- SiGe [Ama2], uniaxially strained by +1% along [010]: MACE-MPA-0 (machine-learned potential) cell volume per atom 21.8 A^3/atom
- Ti2Ge [Fd-3m]: DFT-PBEsol ρ 5.344 g/cc, nearest-neighbor distance averaged over all atoms 2.525 Å, unit-cell parameter a 9.424 Å, average Ge-site bond length (6 nearest neighbors) 2.525 Å
- sperrylite (platinum diarsenide): PBE+D3(BJ) polycrystalline longitudinal sound velocity 5.061 km/s, polycrystalline transverse sound velocity 2.914 km/s, elastic Debye temperature θ_D 368.1 K [measured: Debye temperature 325 K (approximate)]
- LuYAl2O6 [R32], biaxially strained by +0.5% in the (10-10) plane: DFT-PBEsol (remark: doubtful: the cells may differ in a second way, such as a distortion that only some of them made, so their differences needn't come from the stated change) ρ 6.864 g/cc, nearest-neighbor distance averaged over all atoms 1.948 Å, d_min(Al–first shell) 1.873 Å, d_max from Al to its first coordination shell 1.903 Å, (10-10) out-of-plane strain -0.513 %
- InAlCO [P6_3mc]: DFT-PBEsol compression modulus 165 GPa
- sodium niobate (NaNbO3) [Amm2]: PBE0@PBE computed electronic band gap 4.69 eV [measured: NaNbO3 (Pbcm): band gap 3.28 eV (approximate)]
- Ga3AlP4 [P-4m2]: PET-OMAD-S+D3(BJ) (machine-learned potential) cell volume per atom 19.7 A^3/atom
- BaRbFe4As4 [Cmmm], non-spin-polarized: DFT (LDA) density of states at the Fermi level 0.861 states/eV per atom
- carbon (C) [R-3m], biaxially strained by +1.6% in the (0001) plane: DFT (LDA) (remark: without LO-TO splitting) highest optical phonon frequency at Γ 1520 cm-1 [measured: unstrained C (diamond, Fd-3m): highest zone-centre phonon 1332 cm⁻¹ (single crystal, Raman)]
- Ge3C [P-4m2]: DFT-PBEsol cell volume per atom 16.9 A^3/atom
- SnNF [F-43m]: PET-MAD-S 1.6 (machine-learned potential) compression modulus 166 GPa
- WMo3N2 [P-4m2], P-4m2-ordered, unlike-pair fraction 33%: PET-OMAD-S (machine-learned potential) configurational energy (Pmm2 ordering taken as zero) 2.689 meV per atom
- Pt8GeSi3 [P2/m], +1% biaxial strain parallel to (001), zero out-of-plane strain: DFT-PBE DOS near E_F (about ±0.4 eV) 0.286 states/eV per atom, energy difference ΔE with respect to the unstrained lattice 4.419 meV per atom, ⟨σ_∥⟩ (tension positive) 4.286 GPa
- PtNi3Si4 [R3], biaxially strained by -1.5% in the (0001) plane: DFT-PBE cell volume per atom 12.3 A^3/atom
- zinc blende gallium nitride, under 3 GPa: LAK (remark: without LO-TO splitting) highest optical phonon frequency at Γ 563 cm-1 [measured: GaN (F-43m) at ambient pressure: highest zone-centre phonon 552 cm⁻¹]
- vacancy-ordered double perovskite rubidium hexabromostannate [Fm-3m], biaxially strained by +1% in the (110) plane: PET-OMat-S+D3(BJ) (machine-learned potential) cell volume per atom 34.5 A^3/atom
- NbSbO5 [Cc], biaxially strained by -2.4% in the (001) plane: DFT-PBE d_max from Sb to its first coordination shell 2.071 Å, (001) out-of-plane strain 1.823 %
- SnPtS4 [P2/m]: SevenNet-l3i5+D3(BJ) (machine-learned potential) (remark: without LO-TO splitting) highest optical phonon frequency at Γ 316 cm-1
- Co2PtNi [Cmmm]: PW91 DOS near E_F (about ±0.2 eV) 1.066 states/eV per atom, avg. Fermi velocity v_F 3.290 10⁵ m/s, near-E_F spin polarization -66.86 %, maximum site-projected spin moment 1.731 Bohr magnetons
- GeBi2Sb2S7 [P-3m1]: rev-vdW-DF2 directionally averaged hole effective mass (harmonic mean) 0.401 m_0
- AgHgAsS3 [Cc], biaxially strained by -3% in the (001) plane: DFT-r2SCAN computed direct band gap 1.604 eV [measured: unstrained AgHgAsS3 (Cc): band gap 1.9 eV (powder)]
- tin antimonide (SnSb) [Pmna], -3% biaxial strain parallel to (001), zero out-of-plane strain: DFT-PBEsol (remark: doubtful) energy difference ΔE with respect to the unstrained lattice 20.55 meV per atom
- ThOs2B2 [Fddd], +1.5% biaxial strain parallel to (010), zero out-of-plane strain: DFT-r2SCAN DOS near E_F (about ±0.2 eV) 0.282 states/eV per atom, energy difference ΔE with respect to the unstrained lattice 10.31 meV per atom, ⟨σ_∥⟩ (tension positive) 7.017 GPa
- post-perovskite CaPtO3: DFT (LDA) cell volume per atom 11.0 A^3/atom [measured: volume 11.40 Å³/atom (diffraction)]
- cubic perovskite YAlO3 [Pm-3m], at 20 GPa: DFT-r2SCAN computed direct band gap 4.128 eV
- calcium iodide (CaI2) [P6_3mc], in the unit cell of CdI2: HSE06@PBE computed direct band gap 5.113 eV
- zinc silicon nitride (ZnSiN2) [P3m1]: MACE-MPA-0 (machine-learned potential) C44 63.24 GPa, Poisson's ratio (Voigt–Reuss–Hill average) 0.276, polycrystalline longitudinal sound velocity 7.784 km/s, polycrystalline transverse sound velocity 4.331 km/s, elastic Debye temperature θ_D 648.5 K
- alpha-molybdenum disilicide: SevenNet-0 (machine-learned potential) cell volume per atom 13.6 A^3/atom [measured: volume 13.42 Å³/atom (diffraction)]
- PbSiCSn [Cm]: DFT-PBEsol ρ 7.327 g/cc, nearest-neighbor distance averaged over all atoms 2.261 Å, unit-cell parameter a 27.23 Å, unit-cell edge length b 3.214 Å, cell length c 5.817 Å, lattice angle β of the conventional cell 102.1 deg
- SnSi3O8 [Imm2]: rigid-ion Morse (force field) highest Γ-point phonon frequency of the simulation cell 1040 cm-1, configurational energy (Cmmm ordering taken as zero) 6.146 meV per atom
- ScInSe2Te [R3m]: PBE+D3(BJ) ρ 5.633 g/cc, nearest-neighbor distance averaged over all atoms 2.751 Å, unit-cell parameter a 3.998 Å, cell length c 28.45 Å, average Sc-site bond length (6 nearest neighbors) 2.753 Å
- Ca2TiSnO6 [P4mm]: DFT-PBEsol (remark: doubtful) directionally averaged hole effective mass (harmonic mean) 1.562 m_0